compound & space group & case & functional & remark & result & expt. \\
\hline
AuSe & Fm-3m & - & PBE & doubtful: it includes the strain energy of another functional's geometry & relative energy E$_{rel}$ vs. the C2/m (form 1) polymorph 138.1 meV/atom & - \\
SnPbO$_{3}$ & Amm2 & biaxially strained by -3.6% in the (001) plane & LDA & - & calculated lowest direct bandgap 2.960 eV & unstrained SnPbO3 (Fd-3m): band gap = 2.8 eV (powder, UV-vis diffuse reflectance) \\